ordered AlP0.5Sb0.5 (R-3m) | DFT-LDA | volume 19.1 Å³/atom
copper (Fm-3m), +0.75% biaxial strain parallel to (001) | RPBE | volume 12.4 Å³/atom; vs observed: unstrained Cu (Fm-3m): volume 11.81 Å³/atom (diffraction)
O3-type sodium cobalt oxide, pressurized to 7.5 GPa | PET-OMAD-S (machine-learned potential) | volume 8.8 Å³/atom
YGaN2 (P-4m2), pressurized to 2.5 GPa | r²SCAN | volume 14.4 Å³/atom
zinc blende ZnSe, -0.75% biaxial strain parallel to (001) | GGA-PBEsol | volume 22.3 Å³/atom; vs observed: unstrained ZnSe (F-43m): volume 22.76 Å³/atom (diffraction)
D022 TiAl3 (I4/mmm), at 3 GPa | r²SCAN | volume 15.2 Å³/atom
magnesium germanium nitride (I-42d) | PET-OMAD-S+D3(BJ) (machine-learned potential) | volume 11.5 Å³/atom
alpha-elemental tin (Fd-3m), +0.5% biaxial strain parallel to (001) | GGA-PBEsol | volume 35.0 Å³/atom; vs observed: unstrained Sn (Fd-3m): volume 34.19 Å³/atom (diffraction)
rock salt lanthanum monophosphide (Fm-3m) | GGA-PBEsol | volume 26.7 Å³/atom; vs observed: volume 27.34 Å³/atom (diffraction)
half-Heusler LiMgAs | PBEsol+D3 | volume 19.2 Å³/atom
face-centered cubic palladium | AM05 | volume 14.5 Å³/atom; vs observed: volume 14.71 Å³/atom (diffraction)
Ga4SbN3 (P-43m) | GGA-PBE | volume 15.8 Å³/atom
trilithium antimonide (Fm-3m), uniaxially strained by +0.8% along [110] | PBEsol+D3 | volume 16.7 Å³/atom; vs observed: unstrained Li3Sb (Fm-3m): volume 17.64 Å³/atom (diffraction)
NaTaN2 (R-3m), -1.6% biaxial strain parallel to (11-20) | PET-OMAD-S (machine-learned potential) | volume 11.5 Å³/atom
TiSiC2 (P-4m2), -1.6% biaxial strain parallel to (110) | PET-MAD-S 1.6 (machine-learned potential) | volume 11.5 Å³/atom
B2 MgAg | GGA-PBEsol | volume 17.7 Å³/atom; vs observed: volume 18.00 Å³/atom (diffraction)
Li2CN2 (I4/mmm), +1.5% biaxial strain in the (001) plane | r²SCAN | volume 11.8 Å³/atom; vs observed: unstrained Li2CN2 (I4/mmm): volume 11.78 Å³/atom (diffraction)
galena (lead monosulfide) (Fm-3m), +3.6% biaxial strain parallel to (001) | PET-MAD-S 1.6 (machine-learned potential) | volume 28.4 Å³/atom; vs observed: unstrained PbS (Fm-3m): volume 25.98 Å³/atom (200 K, diffraction)
B1 barium monosulfide, +1.6% biaxial strain parallel to (001) | PBE+D3(BJ) | volume 33.4 Å³/atom; vs observed: unstrained BaS (Fm-3m): volume 32.58 Å³/atom (diffraction)
zinc silicon nitride (P3m1) | PBE+D3(BJ) | volume 10.6 Å³/atom
cubic gallium monoarsenide, pressurized to 3 GPa | WC | volume 22.3 Å³/atom; vs observed: GaAs (F-43m) at ambient pressure: volume 22.59 Å³/atom (diffraction)
boron thiophosphate (I-4) | GGA-PBEsol | volume 18.5 Å³/atom; vs observed: BPS4 (I222): volume 22.15 Å³/atom (diffraction)
L12 TiPd3, uniaxially strained by +0.8% along [001] | DFT-LDA | volume 14.2 Å³/atom; vs observed: unstrained TiPd3 (Pm-3m): volume 13.94 Å³/atom (diffraction)
Mg3SbAs (C2/m) | DFT-LDA | volume 22.7 Å³/atom
NbMo (Cmme) | vdW-DF | volume 17.4 Å³/atom
Mg4H5F3 (Imm2) | PBE+D3(BJ) | volume 10.5 Å³/atom
TiRuAgCu (I-4m2) | RPBE | volume 15.0 Å³/atom
elemental rhodium (Fm-3m) | GGA-PBEsol | volume 13.5 Å³/atom; vs observed: volume 13.75 Å³/atom (diffraction)
wurtzite carborundum, -0.8% biaxial strain parallel to (0001) | PET-OMat-S (machine-learned potential) | volume 10.3 Å³/atom; vs observed: unstrained SiC (P63mc): volume 10.34 Å³/atom (diffraction)
ScPt2 (Fd-3m) | PET-OMAD-S (machine-learned potential) | volume 17.0 Å³/atom
ordered BeTe0.5Se0.5 (P-4m2) | r²SCAN | volume 19.9 Å³/atom
gamma-copper monobromide, pressurized to 1 GPa | SevenNet-0 (machine-learned potential) | volume 22.7 Å³/atom; vs observed: CuBr (F-43m) at ambient pressure: volume 23.09 Å³/atom (diffraction)